First-principles data

Task: estimate the PBE+D3 result for CdSn2As2 (space group R-3m) (remark: doubtful: it includes the strain energy of another functional's geometry).
Answer: formation energy -0.10 eV/atom

Q: What does PET-OMat-S (machine-learned potential) give for PtCuAl (space group P3m1)?
A: The formation energy is -0.36 eV/atom.

Task: estimate the DFT (PBE) result for Pb3GeSi6 (space group R3m).
Answer: formation energy 0.36 eV/atom

Q: What does RPBE give for Ti2PtCu (space group P4/mmm)?
A: The formation energy is -0.45 eV/atom.

Task: estimate the DFT-LDA result for CdI2-type platinum diselenide.
Answer: formation energy -0.42 eV/atom

Q: What does DFT (PBE) give for Ti3Ni3Ga2B (space group Amm2) (remark: doubtful: it includes the strain energy of another functional's geometry)?
A: The formation energy is -0.34 eV/atom.

Task: estimate the PBE+U result for Gd2Co3OsGe4 (space group P-4m2).
Answer: formation energy -0.53 eV/atom

In experiments on BP (F-43m), the formation enthalpy is -115 kJ/mol (give or take 0.024, from β-rhombohedral boron and white phosphorus, at 298 K, by fluorine combustion calorimetry).
Task: estimate the rSCAN result for zinc-blende boron phosphide.
Answer: formation energy -0.49 eV/atom

Task: estimate the PET-OMAD-S (machine-learned potential) result for copper aluminum ditelluride (space group R-3m).
Answer: formation energy -0.14 eV/atom

Task: estimate the r2SCAN+rVV10 result for MnZnO2 (space group P1) (remark: doubtful: it includes the strain energy of another functional's geometry).
Answer: formation energy -1.79 eV/atom

Task: estimate the vdW-DF-cx result for HfMoCN (space group R3m) (remark: doubtful: it includes the strain energy of another functional's geometry).
Answer: formation energy -1.01 eV/atom

Q: What does PBE+D3(BJ) give for AlIn3N4 (space group Pmm2)?
A: The formation energy is 0.07 eV/atom.